We ran PET-MAD-S 1.6+D3(BJ) (machine-learned potential) on zirconium titanate (C2/m, no. 12) and found that its volume is 13 Å³ per atom. Experimentally, unstrained ZnGeP2 (I-42d) has a hole mass of 0.5 m_e (260 to 430 K, transport). We ran mBJ on chalcopyrite-type zinc germanium phosphide (-3% (001) biaxial strain) and found that its hole mass (harmonic mean over directions) is 0.278 m_e. When Ta (Fm-3m) is calculated with r2SCAN (remark: doubtful: the cell is unstable against strain in DFT), the elastic constant C11 is 127.8 GPa, the elastic constant C12 is 234.8 GPa and the elastic constant C44 is 83.49 GPa. We ran PBEsol on Sn4AuGd2 (P-4m2, no. 115) and found that its lattice constant a is 4.456 Å, its lattice constant c is 8.987 Å, its density is 9.176 g/cm³, its mean distance to the nearest neighbour is 2.947 Å, its shortest distance from Gd to its first shell of neighbours is 2.987 Å and its longest distance from Gd to its first shell of neighbours is 3.657 Å. When AlSc2N3 (Imm2, no. 44) (in the unit cell of In2AlN3) is calculated with PBEsol, the mean distance to the nearest neighbour is 2.007 Å and the mean distance from the Sc site to its 4 nearest neighbours is 2.120 Å. We ran MACE-MPA-0 (machine-learned potential) on Sn6SiO8 (P63mc, no. 186) and found that its formation energy is -1.7 eV per atom. Measurements on AlN (wurtzite, P63mc) find a band gap of 6.2 eV (300 K, direct). When aluminum nitride (P63/mmc, no. 194) is calculated with HSE06@PBE, the calculated band gap is 6.1 eV. Experiment gives unstrained Co2B (tetragonal CuAl2-type, I4/mcm) an ordered moment of 0.8 μB (for Co). We ran LDA on dicobalt boride (I4/mcm, no. 140) (+1% (001) biaxial strain) and found that its density of states within about 0.2 eV of the Fermi level is 1.150 states/eV per atom, its spin polarisation near the Fermi level is -45.61 %, its largest spin moment on one atom is 0.699 μB, its energy relative to the unstrained cell is 2.690 meV/atom and its mean in-plane stress, positive in tension is 5.203 GPa.